Simulation summary

Sn$_5$S$_2$SeTe$_2$ (space group R-3m, #166), at 8 gigapascals
functional: GGA-PBEsol
mean atomic volume: 24.0 A^3/atom

Na$_3$TeF (space group Pm-3m, #221), +0.5% isotropic strain within the (001) plane
functional: GGA-PBEsol
mean atomic volume: 20.4 A^3/atom

hexagonal perovskite barium nickel trioxide, under biaxial strain of +2% in the (0001) plane
functional: r²SCAN
mean atomic volume: 13.7 A^3/atom
measured: unstrained BaNiO3 (P63/mmc): volume = 13.20 Å³/atom (diffraction)

MgTe (space group P4$_2$/mnm, #136), +1% [100] uniaxial strain
functional: r2SCAN+SOC
mean atomic volume: 35.2 A^3/atom
measured: unstrained MgTe (P63mc): volume = 32.42 Å³/atom (diffraction)

Ni$_2$CoSn (space group F-43m, #216)
functional: GGA-PBEsol
mean atomic volume: 12.5 A^3/atom

AlB2-type TaB$_2$ (space group P6/mmm, #191), -0.5% [0001] uniaxial strain
functional: r²SCAN
mean atomic volume: 9.1 A^3/atom
measured: unstrained TaB2 (P6/mmm): volume = 8.98 Å³/atom (diffraction)

Cd2Zn4STe2Se3 (space group Cm), -1% biaxial strain in the (001) plane
functional: HSE
mean atomic volume: 26.0 A^3/atom

FeNiMn2O6 (space group R3)
functional: SevenNet-0 (machine-learned potential)
remark: not the ground state
mean atomic volume: 10.2 A^3/atom

Pu$_2$InGa (space group P4/mmm, #123)
functional: PET-OMat-S (machine-learned potential)
mean atomic volume: 23.5 A^3/atom

TiNiAl$_4$ (space group P-1, #2)
functional: r²SCAN
mean atomic volume: 15.1 A^3/atom

Ta3MoN2 (space group P3m1), -3% biaxial strain in the (0001) plane
functional: GGA-PBEsol
mean atomic volume: 12.6 A^3/atom

La$_4$PtSeS$_2$ (space group Imma, #74), Imma ordered phase, 46% dissimilar pairs
functional: r²SCAN
mean atomic volume: 27.1 A^3/atom